orthorhombic Cu₃AsSe₄ (Pmn2₁), at the lattice parameters of Cu₃AsS₄ / r²SCAN / DOS within ~0.4 eV of E_F: 0.324 states/eV per atom
Ag2ZnSiO4 (Pc), +1.6% biaxial strain in the (001) plane / r²SCAN / electron band mass: 0.34 m_0
USbS (P4/nmm) / r²SCAN / formation energy from the elements: -1.32 eV per atom
Rb3SbBr6 (Fm-3m), at 3 GPa / SCAN / calculated band gap E_g: 3.03 eV
tetragonal TiHfCa₃O₇ (I4mm), at 16 gigapascals / PBEsol / electron band mass: 0.59 m_0
monoclinic Sn₂Cd₃Se₃TeS (Cm) / PBEsol / cell volume per atom: 29.2 Å^3/atom
hexagonal ScHf₂N (P6₃/mmc) / PET-OMat-S (machine-learned potential) / lowest zone-center optical phonon frequency (negative if imaginary): 32.25 cm-1
Ta4RuCo7 (P2/m) / r²SCAN / calculated band gap E_g: 0.00 eV
orthorhombic AgK₂Cl (Cmcm) / PBEsol / cell volume per atom: 33.0 Å^3/atom
tetragonal Al₄Co₅ (I4/mmm) / PBEsol / DOS within ~0.2 eV of E_F: 1.088 states/eV per atom / spin polarisation of the electronic states near the Fermi level: -44.17 % / highest spin moment of any atom: 0.645 Bohr magnetons / MAE per atom (> 0 for easy axis): -0.049 meV atom⁻¹ / K_u: -0.663 MJ/m³ / orbital part of the moment on the most strongly magnetic element: 0.033 Bohr magnetons
rhombohedral SbGaCl₆ (R3̄) / HSE06 / calculated minimum direct band gap: 3.199 eV
tetragonal CoIrFe₄Ge₂ (P4̄m2) / MACE-MPA-0 (machine-learned potential) / cell volume per atom: 12.5 Å^3/atom
LiZrPtIn (P4/nmm) / r²SCAN / cell volume per atom: 18.5 Å^3/atom
tetragonal SnBa₅ (P4/mmm) / PBEsol / bulk modulus: 11 GPa
cubic TiBaO₃ / MACE-MPA-0 (machine-learned potential) / Hill shear modulus: 104.8 GPa / Young's modulus E in the Hill approximation: 261.5 GPa / elastic stiffness c11: 285.4 GPa / elastic stiffness c12: 115.9 GPa / elastic stiffness c44: 120.9 GPa / Hill-averaged Poisson ratio: 0.247; vs lab value: Young's modulus = 120 GPa (cubic, ceramic, above Tc), C11 = 214 GPa (cubic), C12 = 140 GPa (cubic), C44 = 119 GPa (cubic); TiBaO3 (P4mm): Poisson's ratio = 0.34 (ceramic, 298 K, about 99% dense, ultrasonic); TiBaO3 (tetragonal, P4mm): shear modulus = 67 GPa (polycrystal, 293 K, isotropic average from single-crystal data)
tetragonal SnSc₄Sb₂Se (I4̄2m) / HSE06 (remark: doubtful) / reciprocal of the direction-averaged inverse hole effective mass: 1.050 m_0
orthorhombic VNb₂TaN₄ (Pmm2), ε_biax = +3% in the (001) plane / PBEsol / lowest zone-center optical phonon frequency (negative if imaginary): 168.8 cm-1
monoclinic GaCoLuO₄ (Cm) / r2SCAN+rVV10 / electron band mass: 0.39 m_0
tetragonal Pt₃Fe₅ (I4̄m2), at 6 gigapascals / PBEsol / cell volume per atom: 12.6 Å^3/atom
cubic Pd₂LuSb (Fm3̄m) / HSE06 / cell volume per atom: 18.8 Å^3/atom
cubic SnNi₃ (Pm3̄m), at the lattice parameters of Ni₃Fe / LDA / calculated band gap E_g: 0.00 eV; vs lab value: unstrained SnNi3 (P63/mmc): band gap = 0 eV (metallic, no gap)
cubic FeRuHfGe (F4̄3m) / r²SCAN / formation energy from the elements: -0.42 eV per atom
hexagonal Hf₆GeAs₂ (P6̄) / r²SCAN / crystallographic density D_x: 12.51 g/cm³ / mean nearest-neighbour distance: 2.751 Å
tetragonal LaGeBi₂ (P4/mmm) / r²SCAN (remark: doubtful) / DOS within ~0.2 eV of E_F: 0.617 states/eV per atom / mean Fermi speed: 7.024 10⁵ m/s
orthorhombic Sn₂GeTe₃ (Immm) / r²SCAN / length of lattice vector a: 4.402 Å / unit-cell edge length b: 6.250 Å / lattice parameter c: 13.25 Å / crystallographic density D_x: 6.311 g/cm³ / mean nearest-neighbour distance: 3.075 Å
YSiGe (P-6m2), P-6m2 order with 33% unlike pairs / r2SCAN+SOC (remark: doubtful) / DOS within ~0.4 eV of E_F: 0.507 states/eV per atom
monoclinic CuBSSe (Cc), ε_biax = +1.6% in the (100) plane / r²SCAN / calculated minimum direct band gap: 1.644 eV
Pb2CoTeO6 (R-3), +1.2% uniaxial strain along [0001] / r²SCAN / magnetic moment: 0.30 μB per atom
orthorhombic ordered Be₂Hf₀.₂₅Ti₀.₇₅ (Fmmm) / r²SCAN / DOS within ~0.4 eV of E_F: 0.567 states/eV per atom
tetragonal AgGdOS (P4/nmm) / MACE-MPA-0 (machine-learned potential) / formation energy from the elements: -1.97 eV per atom
O3-CoNaO₂, -0.5% [11̄00] uniaxial strain / PBEsol / calculated minimum direct band gap: 0.922 eV
In7P2As3Sb2 (R3m) / SCAN+rVV10 (remark: doubtful: it includes the strain energy of another functional's geometry) / formation energy from the elements: -0.22 eV per atom